Computed values

With HSE12s, we obtain for AuAs [P-3m1] (remark: doubtful) an average electron speed at the Fermi level of 9.234 10⁵ m/s. With SG4, we obtain for the Sr-Ag-Al compound Sr2AgAl [P4/mmm, no. 123] an average electron speed at the Fermi level of 3.963 10⁵ m/s. With DFT-LDA, we obtain for AuSnAs (gold tin arsenide) [P3m1, no. 156] (remark: doubtful) an average electron speed at the Fermi level of 9.929 10⁵ m/s. Calculations on Sn2GeSi [Cm, no. 8] with WC (remark: doubtful) yield an average electron speed at the Fermi level of 8.434 10⁵ m/s. Calculations on trigonal barium disilicide [P-3m1, no. 164] (at 2 GPa) with r2SCAN meta-GGA (remark: doubtful) yield an average electron speed at the Fermi level of 5.764 10⁵ m/s. With r2SCAN meta-GGA, we obtain for W2IrRu [Cmmm] (remark: doubtful) an average electron speed at the Fermi level of 5.700 10⁵ m/s. Calculations on the Zr-Zn compound ZrZn [P4/mmm, no. 123] with r2SCAN meta-GGA (remark: doubtful) yield an average electron speed at the Fermi level of 3.110 10⁵ m/s, a Drude ħω_p (rms average over x, y and z) of 1.896 eV, an in-plane Drude plasma frequency of 1.913 eV, a free-carrier plasma energy in the c direction of 1.861 eV, an orientationally averaged ρλ figure of merit of 58.93 10⁻¹⁶ Ω m² and an in-plane ρλ product of 58.20 10⁻¹⁶ Ω m². Experiment gives unstrained Pt (Fm-3m) a plasma energy of 5.15 eV (Drude fit by eye to infrared optical constants) and a plasma energy of 5.1 eV. With r2SCAN meta-GGA, we obtain for Pt [Fm-3m] (+2.25% biaxial strain in the (111) plane, other dimensions held) an average electron speed at the Fermi level of 4.086 10⁵ m/s, a Drude ħω_p (rms average over x, y and z) of 8.504 eV, an in-plane Drude plasma frequency of 8.352 eV, a free-carrier plasma energy in the c direction of 8.799 eV, an orientationally averaged ρλ figure of merit of 3.772 10⁻¹⁶ Ω m² and an in-plane ρλ product of 3.986 10⁻¹⁶ Ω m². Calculations on the Hf-Cu-Ir compound Hf2CuIr [Fm-3m, no. 225] with DFT (PBEsol) (remark: doubtful) yield an average electron speed at the Fermi level of 4.071 10⁵ m/s. Calculations on α-tantalum hemicarbide [P-3m1, no. 164] with DFT-LDA (remark: doubtful) yield an average electron speed at the Fermi level of 3.971 10⁵ m/s. With r2SCAN meta-GGA, we obtain for CeAu2Al [Fm-3m] (on the lattice of CeAu2In) (remark: doubtful) an average electron speed at the Fermi level of 4.493 10⁵ m/s. Calculations on the Mg-Zr-Ga compound MgZr2Ga [P4/mmm, no. 123] with DFT-LDA (remark: doubtful) yield an average electron speed at the Fermi level of 3.490 10⁵ m/s. Calculations on lithium peroxide [P4_2/mmc, no. 131] with BLYP (remark: doubtful) yield an average electron speed at the Fermi level of 2.788 10⁵ m/s and an in-plane Drude plasma frequency of 1.439 eV. Calculations on the Au-In compound AuIn2 [P4/mmm, no. 123] with HSE06 hybrid DFT (remark: doubtful) yield an average electron speed at the Fermi level of 10.97 10⁵ m/s. Calculations on the Au-Mg-Zn compound Au2MgZn [P4/mmm, no. 123] with DFT (PBEsol) (remark: doubtful) yield an average electron speed at the Fermi level of 12.80 10⁵ m/s. With MVS, we obtain for the Ti-Ta-W-Rh compound TiTaWRh [F-43m, no. 216] an average electron speed at the Fermi level of 3.659 10⁵ m/s. Calculations on the Ta-W-Ti compound Ta2WTi [Fm-3m, no. 225] with OFR2 (remark: doubtful) yield an average electron speed at the Fermi level of 4.563 10⁵ m/s. With HSE12, we obtain for HfTaAl2 [P4/mmm] (remark: doubtful) an average electron speed at the Fermi level of 7.430 10⁵ m/s. Calculations on ZnGe [Cmc21] with HSE06 hybrid DFT yield an average electron speed at the Fermi level of 8.438 10⁵ m/s. Calculations on the Ni-Cu-Ga compound Ni2CuGa [P4/mmm, no. 123] with HSE06 hybrid DFT (remark: doubtful) yield an average electron speed at the Fermi level of 5.663 10⁵ m/s. With rSCAN, we obtain for Ca2IrB [R3m] (remark: doubtful) an average electron speed at the Fermi level of 3.849 10⁵ m/s. With DFT (PBEsol), we obtain for the Sc-Pt-In compound ScPt2In [P4/mmm, no. 123] (remark: doubtful) an average electron speed at the Fermi level of 5.672 10⁵ m/s. Calculations on the Ti-Sn compound Ti3Sn [Pm-3m, no. 221] (+1% uniaxial strain along [111]) with WC (remark: doubtful) yield an average electron speed at the Fermi level of 1.828 10⁵ m/s. With WC, we obtain for the Mg-Cd-Zn compound MgCdZn2 [I4/mmm, no. 139] (remark: doubtful) an average electron speed at the Fermi level of 11.60 10⁵ m/s.